DFT-PBEsol gives α-AlF3 (space group R-3c) (+2.25% shear strain between [1-100] and [11-20]) a theoretical E_gap of 7.76 eV. In experiments on unstrained AlF3 (R-3c), the band gap is 11.0 eV (approximate value).
MACE-MPA-0 (machine-learned potential) predicts that a free-standing 2D crystal of manganese diiodide (same cell size and shape as MgI2) has a lowest optical phonon frequency at Γ (imaginary shown as negative) of 56.15 cm-1.
WC gives W2GeSiO8 (space group C2/m) (remark: doubtful: it includes the strain energy of another functional's geometry) a ΔH_f of -2.02 eV/atom.
DFT (LDA) gives ZrPtGe (space group F-43m) a reciprocal of the direction-averaged inverse hole effective mass of 0.404 m0, a polycrystalline shear modulus in the Voigt-Reuss-Hill approximation of 67.46 GPa, an E_Hill of 178.4 GPa, an elastic stiffness c11 of 234.7 GPa and an elastic stiffness c12 of 134.0 GPa.
DFT-PBEsol predicts that CaYb (space group Pmmn) has a lowest optical phonon frequency at Γ (imaginary shown as negative) of 18.66 cm-1.
DFT (r2SCAN) predicts that Zn3SSe2 (space group Cmc21) (-3% biaxial strain in the (100) plane) has a d_max from S to its first coordination shell of 2.323 angstrom and an out-of-plane strain ε_⊥ for the (100) orientation of 2.779 %.
vdW-DF-cx gives NaZnCO3F (space group P-6m2) (at 6 GPa) an average volume per atom of 10.7 Å3/atom.
DFT-PBE predicts that CuZnAs (space group F-43m) (biaxially strained by -2% in the (001) plane) has a DOS within ~0.2 eV of E_F of 0.121 states/eV per atom, an energy relative to the unstrained structure of 2.971 meV/atom and an average in-plane stress (tensile positive) of -1.418 GPa.
DFT-PBEsol gives Si2As2O (space group Cmc21) a theoretical minimum direct band gap of 1.203 eV.
MACE-MPA-0 (machine-learned potential) gives Fe3Co2Pt (space group Cmmm) (remark: doubtful: it relaxed to a cell whose proportions differ from the given one's by over 8%) a polycrystalline shear modulus in the Voigt-Reuss-Hill approximation of 58.02 GPa, an E_Hill of 159.7 GPa, a Poisson's ratio (Hill) of 0.376, a longitudinal sound velocity v_l (polycrystalline) of 5.265 km s⁻¹, an aggregate shear-wave velocity V_S of 2.347 km s⁻¹ and a Debye temperature Θ_D from the average sound velocity of 338.6 K.
optB88-vdW predicts that WMoSe2Te2 (space group P3m1) (-1.5% biaxial strain in the (0001) plane, other dimensions held) (remark: doubtful: the k-points may have missed a band edge, or a crossing of bands) has a CBM effective mass of 0.56 m0.
DFT-PBEsol gives MgPd (space group Pm-3m) (same cell size and shape as MgAu) an average nearest-neighbor distance ⟨d_NN⟩ of 2.820 angstrom and an average distance from the Pd site to its 8 nearest neighbors of 2.820 angstrom.
DFT-PBEsol predicts that Li2CdSiSe4 (space group I-4) (under biaxial strain of +2.4% in the (001) plane, other dimensions fixed) has an average nearest-neighbor distance ⟨d_NN⟩ of 2.425 angstrom, a shortest Se–neighbor distance in the first coordination shell of 2.299 angstrom and a d_max from Se to its first coordination shell of 2.689 angstrom.
PET-OMat-S (machine-learned potential) gives tantalum phosphide (space group Fm-3m) a polycrystalline shear modulus in the Voigt-Reuss-Hill approximation of 72.93 GPa, an E_Hill of 192.8 GPa, a ΔE relative to the WC-type structure of 514.0 meV/atom, a Poisson's ratio (Hill) of 0.322, a longitudinal sound velocity v_l (polycrystalline) of 5.049 km s⁻¹ and an aggregate shear-wave velocity V_S of 2.589 km s⁻¹.
DFT-PBE gives BaAl2SnO6 (space group P4/mmm) a ΔH_f of -2.20 eV/atom.
PET-MAD-S 1.6+D3(BJ) (machine-learned potential) gives mercury thiogallate (space group C2) an average volume per atom of 22.4 Å3/atom. In the lab, HgGa2S4 (I-4) shows a volume of 22.21 Å³/atom (diffraction).